Q: What does HSE06 give for MgNbRuAl [F-43m]?
A: The calculated smallest direct gap is 1.683 eV.

Task: estimate the PET-OMat-S (machine-learned potential) result for W2V5 [No. 139].
Answer: lowest optical phonon at the zone centre (negative if imaginary) 58.34 cm⁻¹

Q: What does HSE06 give for Cu2AgRu [No. 10] (fixed NiAgCu2 cell)?
A: The calculated band gap is 0.00 eV.

Q: What does r2SCAN give for L12 Pd3V (-0.5% biaxial strain parallel to (001))?
A: The volume is 14.5 Å³/atom.
As measured, unstrained Pd3V (I4/mmm) has a volume of 14.34 Å³/atom (diffraction).

Q: What does SOGGA11 give for WHfCSi [No. 160]?
A: The density of states within about 0.2 eV of the Fermi level is 0.251 states/eV per atom and the mean Fermi velocity is 3.410 10⁵ m/s.

Task: estimate the r2SCAN result for NiAs-type BeTe [P63/mmc] (at 5 GPa).
Answer: volume 18.2 Å³/atom

Task: estimate the r2SCAN result for SnRhSrBa [No. 160].
Answer: density 4.659 g/cm³, mean distance to the nearest neighbour 3.020 Å, lattice constant a 4.601 Å and mean distance from the Sn site to its 3 nearest neighbours 2.658 Å

Q: What does PBEsol give for L12 Pt3Ge [Pm-3m]?
A: The elastic constant C44 is 65.25 GPa, the Poisson's ratio (Hill average) is 0.392, the longitudinal speed of sound in a polycrystal is 4.160 km/s, the transverse speed of sound in a polycrystal is 1.756 km/s and the elastic Debye temperature is 239.7 K.